Simulation summary

Zn<sub>2</sub>Ta<sub>3</sub>N<sub>2</sub> [P6<sub>3</sub>/mmc, hexagonal] / r2SCAN / calculated density 12.69 g/cm³ / cohesive energy (E<sub>coh</sub>) 5.87 eV/atom / total DOS at the Fermi energy 0.577 per eV per atom
Mn<sub>4</sub>Fe<sub>10</sub>Si<sub>4</sub>Bi<sub>5</sub> [Cmmm, orthorhombic], double counting: fixed, kelvin: 600 / r²SCAN+DMFT at 600 K with a fixed double counting / magnetic-ion share of the DMFT DOS at the gap edge where that share is smaller (0 if gapless or if a wide band sets the gap) 0.00 %
Ba8Ta16PoO24(PO3)(PO4)15 [P1] / r2SCAN / calculated density 5.54 g/cm³ / E<sub>compound</sub> − E<sub>competing</sub> phases 26 meV/atom / cohesive energy (E<sub>coh</sub>) 6.41 eV/atom
Zr7N8 [Fm-3m] / PBEsol / magnetization M 0.00 μ_B/atom
corundum-type Nb<sub>2</sub>Mg<sub>4</sub>O<sub>9</sub> / HSE06 / calculated minimum direct band gap 5.27 eV
Fe<sub>2</sub>ScGe [I4/mmm, tetragonal] / r2SCAN / maximum on-site magnetic moment 2.80 μ_B / magnetization 0.96 T / absolute value of the spin polarization at E<sub>F</sub> 78 % / min(E<sub>non</sub>-FM) − E<sub>FM</sub> 14 meV per magnetic atom
Re<sub>3</sub>Mo<sub>2</sub>O<sub>2</sub>N<sub>8</sub>H<sub>5</sub> [Cm, monoclinic] / the RPA on parting layers (on PBEsol's orbitals, with r²SCAN+rVV10's spacing and relaxation) / RPA interlayer binding energy 58.7 meV Å⁻²
ZnGeO3 [Pnma] / HSE06 (remark: or more) / minimum vertical separation between the two lowest conduction bands near the CBM (HSE06) 3 eV
BiNaSiO<sub>5</sub> [P-1, triclinic], (001)-oriented surface, on: anion / r2SCAN / E<sub>ads</sub>(H) on an anion -2.41 eV
Cr3Si-type V<sub>3</sub>Ge / r2SCAN (remark: the magnetic order is undecided) / magnetization M 0.12 μ_B/atom
Pt<sub>3</sub>Mo<sub>8</sub>Ti<sub>11</sub>Sc<sub>2</sub>B<sub>24</sub> [Pmmm, orthorhombic] / r2SCAN / E<sub>compound</sub> − E<sub>competing</sub> phases 30 meV/atom / total DOS at the Fermi energy 0.29 per eV per atom
Al<sub>3</sub>GaN<sub>4</sub> [Cm, monoclinic] / r2SCAN / bulk modulus K 208 GPa
CrMgN<sub>2</sub> [P6<sub>3</sub>/mmc, hexagonal] / HSE06 / calculated electronic band gap 1.40 eV
Sc<sub>5</sub>SeS<sub>4</sub> [R-3m, rhombohedral] / r2SCAN / magnetization M 0.00 μ_B/atom
Mo<sub>2</sub>Te<sub>3</sub>Se [Cmce, orthorhombic] / HSE06 / calculated electronic band gap 1.21 eV
Ta<sub>3</sub>K<sub>2</sub>S<sub>6</sub> [P6<sub>3</sub>/mcm, hexagonal], (0001)-oriented surface / r2SCAN / work function φ 1.63 eV
CaTa2O6 [Pmc21] / r2SCAN / bulk modulus K 133 GPa
Hf<sub>3</sub>Sc<sub>6</sub>Ag<sub>2</sub>Sr<sub>6</sub>Ba<sub>6</sub>Li<sub>4</sub>O<sub>24</sub>Te<sub>6</sub> [F222, orthorhombic] / r2SCAN / bulk modulus K 89 GPa
AlScLu [P4mm, tetragonal] / r2SCAN (remark: the magnetic order is undecided) / magnetization M 0.00 μ_B/atom
Ti<sub>8</sub>C<sub>2</sub>N<sub>5</sub> [P4<sub>1</sub>2<sub>1</sub>2, tetragonal], (100)-oriented surface / r2SCAN / work function φ 3.12 eV
Co<sub>2</sub>Ge [Pnma, orthorhombic] / r2SCAN / shear modulus μ 86 GPa / modulus of elasticity in tension 225 GPa
SnIr<sub>18</sub>Ni<sub>8</sub> [Immm, orthorhombic] / r2SCAN / calculated density 18.61 g/cm³ / E<sub>compound</sub> − E<sub>competing</sub> phases 70 meV/atom / cohesive energy (E<sub>coh</sub>) 6.21 eV/atom / total DOS at the Fermi energy 1.05 per eV per atom
CuNaO [I4/mmm, tetragonal] / r2SCAN / calculated density 3.81 g/cm³ / E<sub>compound</sub> − E<sub>competing</sub> phases -50 meV/atom / cohesive energy (E<sub>coh</sub>) 3.71 eV/atom
CdAg<sub>2</sub>SiS<sub>4</sub> [I-4, tetragonal] / HSE06 / calculated electronic band gap 2.38 eV [measured: CdAg2SiS4 (Pmn21): band gap 2.56 eV (powder, diffuse reflectance)]
Au<sub>2</sub>Cd<sub>2</sub>HgMg<sub>2</sub>I<sub>12</sub> [P2<sub>1</sub>/m, monoclinic] / r2SCAN / heat of formation -0.66 eV/atom
Cu<sub>3</sub>La [Cmcm, orthorhombic] / r²SCAN+rVV10 / average volume per atom 17.2 A^3/atom
SrBiAlTiO6 [R3], (02-21) surface / r2SCAN / surface energy σ 1.11 J/m^2
Ta<sub>2</sub>Ca<sub>2</sub>O<sub>7</sub> [Fd-3m, cubic], (331)-oriented surface / r2SCAN (remark: may be polar) / surface energy σ 1.58 J/m^2
SmScSeS2 [Pna21] / r2SCAN / calculated density 4.93 g/cm³ / E<sub>compound</sub> − E<sub>competing</sub> phases -1 meV/atom
tetragonal WB, (105)-oriented surface / r2SCAN / work function φ 4.96 eV
FeCaSr<sub>2</sub>Si<sub>4</sub>O<sub>12</sub> [C2, monoclinic] / r2SCAN (remark: the magnetic order is undecided) / maximum on-site magnetic moment 3.47 μ_B / magnetization 0.19 T / min(E<sub>non</sub>-FM) − E<sub>FM</sub> -2 meV per magnetic atom
Be<sub>2</sub>Zn<sub>25</sub>S<sub>26</sub> [Imm2, orthorhombic] / r2SCAN / heat of formation -0.93 eV/atom